| Crystal | Space group | System | Theory | Result | experiment |
|---|---|---|---|---|---|
| GeSe | - | 2D form | LDA | electron affinity 3.55 eV | - |
| MgGe2O3 | P4mm | - | rev-vdW-DF2 | average volume per atom 15.2 Å3/atom | - |
| sulvanite-type Cu3TaSe4 | P-43m | - | PBE | static dielectric constant 7.1 | - |
| W2IrPt | Pmm2 | - | SevenNet-l3i5 (machine-learned potential) | average volume per atom 15.4 Å3/atom | - |
| alpha-WP2 | - | uniaxially strained by -1.5% along [100] | PBEsol | average DOS within approximately ±0.2 eV of the Fermi level 0.263 states/eV per atom; elastic strain energy 4.264 meV per atom; σ (uniaxial, tension positive) -6.308 GPa | - |
| Ti2W2Cu | Cm | uniaxially strained by +2% along [010], zero transverse strain | PBEsol | average distance from each atom to its closest neighbor 2.668 Å; shortest Ti–X distance (X in the first shell) 2.692 Å; maximum first-shell Ti–neighbour separation r_max 3.299 Å | - |
| 10H-ZnS | P63mc | -3% uniaxial strain along [11-20] | PET-OMat-S (machine-learned potential) | elastic strain energy 5.355 meV per atom; σ (uniaxial, tension positive) -2.879 GPa | - |
| Hf3ZrNb2N6 | P3m1 | biaxially strained by -1.2% in the (0001) plane | r²SCAN | strain along the (0001) plane normal 1.205 % | - |
| RhAg | Cmmm | - | PBEsol | density 11.57 g/cm³; average distance from each atom to its closest neighbor 2.695 Å; cell parameter a 2.763 Å; unit-cell parameter b 4.628 Å; length of lattice vector c 4.730 Å; mean bond length between the Rh site and its 14 nearest neighbours 2.893 Å | - |
| SnZnO2 | P-4m2 | - | SevenNet-l3i5 (machine-learned potential) | E_f -1.10 eV atom⁻¹ | - |
| InGa3O6 | Cm | under an applied pressure of 6 GPa | HSE06@PBE | calculated minimum direct band gap 3.664 eV | In0.5Ga1.5O3 (alloy, monoclinic beta-Ga2O3 type (dominant), C2/m): band gap = 4.55 eV (film) |
| MnFePt6 | P4/mmm | - | PBE | magnetic moment per atom 1.11 Bohr magnetons per atom | - |